DFT results

As2 Ge2 Nb1 Zr1 [P4mm, no. 99], fixed HfZrGe2As2 cell / HSE06 (remark: without LO-TO splitting) / highest zone-center phonon: 246 cm-1
Ag1 Ge1 In1 S2 Te2 [C2, no. 5] / r2SCAN / volume: 29.4 Å³/atom
rutile GeO2 [P42/mnm], +5.4% shear strain between [001] and [100] / AM05 (remark: without LO-TO splitting) / highest zone-center phonon: 812 cm-1 [experiment: unstrained GeO2 (rutile-type, P42/mnm): highest zone-centre phonon = 873 cm⁻¹ (300 K, micro-Raman spectroscopy)]
C8 Lu1 [P6/mmm, no. 191], fixed LaC8 cell / HSE06 / density of states within about 0.2 eV of the Fermi level: 0.218 states/eV per atom
O6 Pb1 Ru2 [P-31m, no. 162] / SOGGA / theoretical band gap: 0.00 eV
Ag1 Cl6 Ta1 [R-3, no. 148], at p = 0.5 GPa / r2SCAN / theoretical smallest direct gap: 2.218 eV
Sn2SSeTe2 [P3m1] / r2SCAN+rVV10 / formation energy: -0.26 eV/atom
As1 O4 Sc1 [Cmmm, no. 65] / PET-OMAD-S (machine-learned potential) / bulk modulus: 188 GPa